Formula, Symmetry, System, Theory, Remark, Result, measured
Cr2PAs, Pmn21, "(100) surface plane, 9.3 Å thin film", DFT-PBEsol, doubtful, electronic density of states near the Fermi level (within about 0.2 eV) 0.975 states/eV per atom, -
ZnAl, R-3m, -, DFT-PBE, -, electronic density of states near the Fermi level (within about 0.2 eV) 0.313 states/eV per atom; average electron speed at the Fermi level 14.45 10⁵ m/s, -
MnCoPdNi, Pmm2, "(110) surface plane, 8.5 Å thin film", revPBE, -, electronic density of states near the Fermi level (within about 0.2 eV) 0.884 states/eV per atom; spin polarization around the Fermi energy -60.85 %; highest spin moment of any atom 3.990 μB, -
ZrTiSi2, P21/m, "(010) surface plane, 5.5 Å thin film", DFT-PBEsol, -, electronic density of states near the Fermi level (within about 0.2 eV) 0.548 states/eV per atom, -
monteponite (CdO), -, "(001) surface plane, 11.8 Å thin film", DFT-PBEsol, -, electronic density of states near the Fermi level (within about 0.2 eV) 0.057 states/eV per atom, -
Pd2SnGe, Pmn21, -, r2SCAN+rVV10, -, electronic density of states near the Fermi level (within about 0.2 eV) 0.218 states/eV per atom, -
PtPb4, P4/nbm, "(101) surface plane, 8.9 Å thin film", DFT-PBE, -, electronic density of states near the Fermi level (within about 0.2 eV) 0.516 states/eV per atom, -
NbSnS2Se2, Pm, -, rev-vdW-DF2, -, electronic density of states near the Fermi level (within about 0.2 eV) 0.401 states/eV per atom, -
InBi, -, "(100) film, about 10 Å thick, with As for the outermost Bi", PBEsol+D3(BJ), -, electronic density of states near the Fermi level (within about 0.2 eV) 0.290 states/eV per atom, -
orthorhombic CuS, -, "(001) surface plane, 13.7 Å thin film", DFT-PBEsol, -, electronic density of states near the Fermi level (within about 0.2 eV) 0.226 states/eV per atom, -
L10 NiFe, -, "(110) surface plane, 3.5 Å thin film", DFT-PBEsol, -, electronic density of states near the Fermi level (within about 0.2 eV) 1.036 states/eV per atom; spin polarization around the Fermi energy -63.45 %; highest spin moment of any atom 2.841 μB, -
V2RuCoGe2, Pmn21, "(100) surface, 9.4 Å film", DFT (r2SCAN), -, electronic density of states near the Fermi level (within about 0.2 eV) 0.881 states/eV per atom, -
rock-salt TbSe, Fm-3m, -, DFT (LDA), -, electronic density of states near the Fermi level (within about 0.2 eV) 2.877 states/eV per atom; average electron speed at the Fermi level 1.497 10⁵ m/s; spin polarization around the Fermi energy -79.87 %; highest spin moment of any atom 6.347 μB, "ordered moment 7.5 μB (for Tb, 4.2 K)"
IrCoCdSi, P4mm, "(110) surface, 6.0 Å film", DFT (r2SCAN), -, electronic density of states near the Fermi level (within about 0.2 eV) 0.529 states/eV per atom; spin polarization around the Fermi energy -5.85 %; highest spin moment of any atom 1.137 μB, -
In, -, "(001) film, about 13 Å thick, with Ag for the outermost In", DFT-PBE, doubtful, electronic density of states near the Fermi level (within about 0.2 eV) 0.350 states/eV per atom, -
Fe3Ge, P63/mmc, -, DFT (LDA), -, electronic density of states near the Fermi level (within about 0.2 eV) 1.384 states/eV per atom; spin polarization around the Fermi energy -24.95 %; highest spin moment of any atom 1.290 μB, "ordered moment 2 μB (hexagonal kagome, Mn3Sn type, for Fe)"
Pt2CuZn, Fm-3m, -, DFT-PBE, -, electronic density of states near the Fermi level (within about 0.2 eV) 0.167 states/eV per atom; average electron speed at the Fermi level 9.969 10⁵ m/s, -
PdPtAsI, R3m, "two-dimensional structure, layer count 3", PBE+D3(BJ), -, electronic density of states near the Fermi level (within about 0.2 eV) 0.424 states/eV per atom, -
PtPd2, I4/mmm, -, DFT (r2SCAN), -, electronic density of states near the Fermi level (within about 0.2 eV) 1.895 states/eV per atom; average electron speed at the Fermi level 3.069 10⁵ m/s, -
Li3Au, Fm-3m, "(110) surface plane, 6.6 Å thin film", DFT-PBEsol, -, electronic density of states near the Fermi level (within about 0.2 eV) 0.383 states/eV per atom, -
LaNi2B2C, I4/mmm, "(100) surface plane, 7.6 Å thin film", r2SCAN+rVV10, -, electronic density of states near the Fermi level (within about 0.2 eV) 0.356 states/eV per atom, -
ZrPtGe2, Pmn21, "(100) surface, 8.2 Å film", DFT-PBEsol, -, electronic density of states near the Fermi level (within about 0.2 eV) 0.522 states/eV per atom, -
W3MoSi8, Cmmm, "(010) surface plane, 11.8 Å thin film", DFT (r2SCAN), -, electronic density of states near the Fermi level (within about 0.2 eV) 0.349 states/eV per atom, -
LuAl3, P63/mmc, "(0001) surface, 9.2 Å film", DFT (LDA), -, electronic density of states near the Fermi level (within about 0.2 eV) 0.649 states/eV per atom, -